DFT results

Calculations on the (010) face of monoclinic ordered Ga₀.₇₅Al₀.₂₅N (No. 8) (film 7.9 angstroms in thickness) with DFT (LDA) yield a theoretical smallest valence-to-conduction band gap at the same k-point of 1.949 eV. Measurements on Ga0.75Al0.25N (alloy, P63mc) find a band gap of 3.95 eV (film, 106 nm, 300 K, spectroscopic ellipsometry).

Calculations on a Se dopant on a vanadium site in monoclinic V₂CaO₆ (No. 12) (1/6 substitution) with PBEsol+U (remark: doubtful) yield a theoretical maximum bandgap in the neighbourhood of the Fermi energy of 1.311 eV.

Calculations on Ag substituting for Cu in YbCuPbSe3 (Cmcm) (1 in 6) with DFT-r2SCAN (remark: doubtful) yield a D(E) averaged from about 0.4 eV below to about 0.4 eV above EF of 2.136 states/eV per atom.

Calculations on Pb substituting for Ag in Ag3VS3Se (R3m) (1 in 12) with DFT-r2SCAN yield a net spin magnetization integrated over the cell of 1 μB and a largest local spin magnetic moment μ_spin of 0.955 μB.

With DFT-r2SCAN, we obtain for Bi substituting for Cd in AgCd2AlO4 (I-42m) (1 in 8) a unit cell dimension a of 5.138 Å, a c-axis lattice parameter of 8.870 Å, an avg. dopant–NN distance (4 neighbors) of 2.243 Å and a change in average atomic volume of 2.198 %.

With DFT-PBEsol, we obtain for a Sb dopant on a Se site (site 4 of 6) in a sheet of ZrHf₄S₄Se₆ (x_Sb = 8.33%) (remark: doubtful) a workfunction of 5.35 eV.

Calculations on the (100) surface of YRuO3 (Pnma) (5.8 Å film) with DFT-PBEsol (remark: doubtful) yield a γ_surf of 1.57 J m-2.

With DFT (LDA), we obtain for Pb substituting for Al (site 3 of 3) in ZnAl6SnN8 (P-42m) (1 in 12) a theoretical HOMO-LUMO energy gap ΔEHL of 0.000 eV.